Crystal & Symmetry & Method & Remark & Bulk over shear modulus & Longitudinal sound speed [km/s] & Transverse sound speed [km/s] & Mean sound speed [km/s] & Debye temperature [K] & Minimum lattice thermal conductivity [W/(m K)] & measured \\
\hline
Ho₄NiB₁₄ & P4/mnc, No. 128 & DFT (r2SCAN) & metallic, and in good metals electrons carry most of the heat & 1.17 & 7.43 & 4.70 & 5.17 & 711 & 2.0 & - \\
Zn₂Sn₂SbAs₃ & C2, No. 5 & r2SCAN+rVV10 & - & 1.83 & 4.31 & 2.42 & 2.70 & 269 & 0.57 & - \\
FeSb2F12 & P-1 & r2SCAN+U+rVV10 & - & 1.80 & 3.23 & 1.83 & 2.03 & 257 & 0.69 & - \\
Ca₅Pd₂In & I4/mcm, No. 140 & DFT (r2SCAN) & metallic, and in good metals electrons carry most of the heat & 1.97 & 4.04 & 2.22 & 2.48 & 242 & 0.51 & - \\
Mg3Rh2Zn4 & C2/m & DFT (r2SCAN) & metallic, and in good metals electrons carry most of the heat & 2.65 & 4.80 & 2.40 & 2.70 & 326 & 0.88 & - \\
LiBa₃Ru₂O₉ & Cmcm, No. 63 & DFT (r2SCAN) & - & 2.06 & 4.94 & 2.69 & 3.00 & 373 & 1.0 & - \\
SrAu₂Zn₂In & P3̄m1, No. 164 & DFT (r2SCAN) & metallic, and in good metals electrons carry most of the heat & 2.39 & 3.39 & 1.76 & 1.97 & 210 & 0.50 & - \\
wurtzite-stannite Cu₂ZnGeS₄ & Pmn2₁, No. 31 & DFT (r2SCAN) & - & 2.21 & 5.47 & 2.91 & 3.25 & 365 & 0.90 & Cu2ZnGeS4 (I-42m): Debye temperature 340 K (polycrystal, from elastic constants, from ultrasonic pulse-echo speeds of sound) \\
ZnRhSnS₄ & Imma, No. 74 & DFT (r2SCAN) & metallic, and in good metals electrons carry most of the heat & 2.78 & 4.98 & 2.46 & 2.76 & 305 & 0.76 & - \\
full-Heusler Co₂ZrGa & - & DFT (r2SCAN) & metallic, and in good metals electrons carry most of the heat & 1.71 & 5.72 & 3.28 & 3.64 & 451 & 1.2 & - \\
CaLaMnNbO₆ & Pc, No. 7 & r2SCAN+U & - & 2.88 & 5.15 & 2.51 & 2.82 & 350 & 0.98 & - \\
C₈H₆Cl₂Cu₂N₄ & P2₁/c, No. 14 & r2SCAN+rVV10 & - & 2.64 & 3.68 & 1.85 & 2.07 & 275 & 0.81 & - \\